Simulation summary

With DFT-PBEsol, we obtain for triclinic PbNb₂O₂F₈ (P-1) a calculated direct band gap of 4.015 eV.
With DFT-PBEsol, we obtain for tetragonal MgNa₂SnTe₄ (I-4) a hole effective mass m_h* harmonically averaged over directions of 0.466 mₑ, an elastic stiffness c11 of 37.71 GPa, an elastic stiffness c12 of 19.40 GPa, an elastic stiffness c13 of 16.97 GPa and an elastic stiffness c33 of 12.16 GPa.
With HSE06+D3(BJ), we obtain for triclinic C₁₂H₁₂Br₄CuN₂ (P-1) (external pressure of 2 GPa) a mean atomic volume of 10.9 Å3/atom. As measured, C12H12Br4CuN2 (P-1) at ambient pressure has a volume of 12.62 Å³/atom (120 K, diffraction).
Calculations on Mg2Pt9Ru (P4/mmm) with DFT-HSE06 yield a DOS within ~0.4 eV of E_F of 0.621 states/eV per atom, a Hill shear modulus of 91.57 GPa, an E_VRH of 242.7 GPa, an elastic stiffness c11 of 331.3 GPa, an elastic stiffness c12 of 185.7 GPa and an elastic stiffness c13 of 181.2 GPa.